How well do first-principles methods describe Mo2IrB2 (Pnnm)?

Volume
- lab: 11.20 Å³/atom (diffraction)
- calculated, r2SCAN meta-GGA: 11.19 Å³/atom
- calculated, revTPSS: 11.08 Å³/atom
- calculated, DFT (PBEsol): 11.05 Å³/atom
- calculated, DFT (PBE): 11.33 Å³/atom